DFT results

- wurtzite AlN: DFT-PBEsol softest optical mode frequency at q = 0 (negative if unstable) 233.3 1/cm
- cubic perovskite LaAlO3, ε_biax = -2% in the (111) plane: GW (G₀W₀@PBE) computed lowest direct bandgap 4.884 eV [experiment: unstrained LaAlO3 (perovskite, R-3c): band gap 5.6 eV]
- Al3PAs2 (P3m1), +0.5% biaxial strain in the (11-20) plane: PET-MAD-S 1.6 (machine-learned potential) volume per atom 22.3 Å³ per atom
- ordered Sn0.5Ge0.5 (P6_3/mmc), under an applied pressure of 4 GPa: DFT-r2SCAN volume per atom 22.6 Å³ per atom
- ZrNi2 (Fd-3m): DFT-PBEsol volume per atom 13.4 Å³ per atom [experiment: volume 13.78 Å³/atom (diffraction)]
- NiSi2 (Fm-3m): DFT (LDA) DOS near EF (about ±0.2 eV) 0.290 states/eV per atom, average vF 6.612 10⁵ m/s
- InGaAlP3 (C222): DFT (LDA) CBM effective mass 0.19 m_e
- antiperovskite Fe3GaN, NSP calculation: DFT-r2SCAN (remark: doubtful: the average over energy may be far from the value at the Fermi level itself, and can even change the other way) DOS near EF (about ±0.4 eV) 0.977 states/eV per atom